Compound  Symmetry  Case  Method  Result  experiment
rock-salt HfC  Fm-3m  -  DFT-PBEsol  volume 12 Å³/atom  -
ZrSiC2  No. 160  -  SevenNet-l3i5 (machine-learned potential)  formation energy 0.1 eV/atom  -
TaWMo2  No. 216  -  SevenNet-l3i5 (machine-learned potential)  lowest optical phonon at the zone centre (negative if imaginary) 127.5 cm⁻¹  -
MgSc  No. 166  -  DFT (LDA)  volume 22 Å³/atom  -
AlB3N4  No. 115  (100) plane strained biaxially by -0.75%  PBE+D3(BJ)  energy relative to the unstrained cell 2.177 meV/atom; mean in-plane stress, positive in tension -6.468 GPa  -
BaSrNBr  No. 10  -  DFT-PBEsol  shear modulus (Hill average) 23.27 GPa; Young's modulus (Hill average) 59.72 GPa; highest zone-centre vibration of the computed cell 386.0 cm⁻¹; energy of mixing from Sr2NBr and Ba2NBr in the R-3m structure 26.36 meV/atom; Poisson's ratio (Hill average) 0.283; longitudinal speed of sound in a polycrystal 3.907 km/s  -
zinc-blende CdS  No. 216  -  DFT-PBEsol  lattice constant a 5.823 Å; density 4.860 g/cm³; mean distance to the nearest neighbour 2.522 Å; shortest distance from S to its first shell of neighbours 2.522 Å; longest distance from S to its first shell of neighbours 2.522 Å  a = 5.832 Å (X-ray diffraction), density 4.83 g/cm³ (cubic, 298 K)
cubic CdTe  No. 216  (001) plane strained biaxially by -1.5%  DFT-PBEsol  energy relative to the unstrained cell 2.162 meV/atom; mean in-plane stress, positive in tension -0.647 GPa  -